DFT results

According to r²SCAN, KNaMoO2F4 (100) [No. 129] (9.0 Å film) has a surface energy per unit area of 0.25 J/m^2.

According to PBEsol+DMFT, a neutral oxygen vacancy (site 2 of 3) in FeSO4 [No. 31] (24-atom cell) (remark: not the ground state) has a largest persistent d-electron local moment in the paramagnet of 3.888 Bohr magnetons and a max. instantaneous d moment of 3.903 Bohr magnetons.

According to PBEsol+DMFT, a neutral V vacancy in Hf3VC4 [Pm-3m] (32-atom cell) has a largest persistent d-electron local moment in the paramagnet of 0.084 Bohr magnetons and a max. instantaneous d moment of 1.686 Bohr magnetons.

According to HISS, the (001) surface of Ba4PdAu [C2/c] (9.5 Å film) (remark: doubtful: it includes the strain energy of another functional's geometry) has a surface energy per unit area of 0.31 J/m^2.

At the PBEsol level, manganese at the scandium position in ScCuZnAl [No. 216] (1 in 8) shows an a of 6.192 angstrom, a mean distance between the dopant and its 8 nearest neighbours of 2.561 angstrom and a volumetric strain based on volume per atom of -1.149 %.

At the HSE06 level, scheelite-type HoVO4 (001) (11.1 Å film) shows a magnetic moment of 0.67 μ_B/atom.

At the PET-OMat-S+D3(BJ) (machine-learned potential) level, Mg2Hg4S2Te3Se [No. 1] shows a bulk elastic modulus of 44 GPa.

According to r²SCAN, IrRh5Al8 [No. 10] has a calculated density of 7.479 g/cc, an average nearest-neighbor distance of 2.512 angstrom, an a of 7.149 angstrom, a b of 4.192 angstrom, a cell length c of 7.265 angstrom and a lattice parameter β (conventional cell) of 109.8 deg.

At the TASK level, the (110) surface of TiPdCuIn [F-43m] (11.1 Å film) shows an E_vac − EF of 4.07 eV.

According to HSE06, a (001)-oriented film of TaRh (about 11 Å thick ({0001} on the underlying hexagonal axes), with Ir for the outermost Rh) (remark: doubtful: the cells may differ in a second way, such as a distortion that only some of them made, so their differences needn't come from the stated change) has a D(E) averaged from about 0.2 eV below to about 0.2 eV above EF of 0.486 states/eV per atom.

At the PBEsol level, a neutral S-on-Pb antisite (site 2 of 2) in Mg2Pb3S5 [C2/m] (40-atom cell, from the pure elements) shows a formation enthalpy of 2.21 eV.

At the HSE06 level, the (100) surface of CaRhSi [P4/nmm] (4.1 Å film) shows a D(E) averaged from about 0.2 eV below to about 0.2 eV above EF of 0.770 states/eV per atom.

At the PBEsol level, Pd3Te4 [R-3m] (remark: doubtful: two programs disagree under PBEsol) shows a formation energy per atom of -0.30 eV per atom.

According to r²SCAN, ZrMoN [No. 129] has an average volume per atom of 13.5 Å³/atom.

According to BEEF-vdW, TiMoN [P4/nmm] has a D(E) averaged from about 0.4 eV below to about 0.4 eV above EF of 0.598 states/eV per atom.

At the HISS level, stannite-type Cu2ZnSnS4 shows a calculated largest eigenvalue gap in the neighborhood of the Fermi level of 1.666 eV and a calculated highest occupied to lowest unoccupied eigenvalue gap of 1.666 eV.

According to PET-OMat-S (machine-learned potential), La6Co2Ni [P-31m] has a wavenumber of the lowest-lying optical phonon at the Brillouin zone centre (negative if imaginary) of 42.45 cm⁻¹.

According to LDA, SrRhAs (001) [No. 198] (6.5 Å film) has a calculated E_gap of 0.00 eV.

Experimentally, AgCNS (C2/c) has a band gap of 3.4 eV (powder, nanostructure, diffuse reflectance). At the HSE06 level, selenium at the nitrogen position in AgCNS [No. 58] (25% Se) shows a calculated largest eigenvalue gap in the neighborhood of the Fermi level of 1.242 eV, a calculated highest occupied to lowest unoccupied eigenvalue gap of 1.242 eV, a cell spin magnetic moment of 1 Bohr magnetons and a largest local spin magnetic moment μ_spin of 0.381 Bohr magnetons.

According to HSE06, Ca2BiF (001) [No. 129] (8.8 Å film) has a calculated E_gap of 1.50 eV.

According to r2SCAN+rVV10, ordered Mg0.5Zn0.5Sc [No. 99] has a D(E) averaged from about 0.4 eV below to about 0.4 eV above EF of 0.885 states/eV per atom.

At the HISS level, silver at the ruthenium position in Nb6RuAu [No. 200] (1 in 4) shows a D(E) averaged from about 0.4 eV below to about 0.4 eV above EF of 0.689 states/eV per atom.

According to PBEsol, Na2SrCoO4 (100) [No. 82] (11.4 Å film) has a magnetic moment of 0.38 μ_B/atom.

According to r²SCAN, a neutral silver-on-magnesium antisite (next to 4 Ag, 7 Mg and 3 Rh) in Mg6RhAg2 [No. 164] (36-atom cell) has a D(E) averaged from about 0.4 eV below to about 0.4 eV above EF of 0.348 states/eV per atom.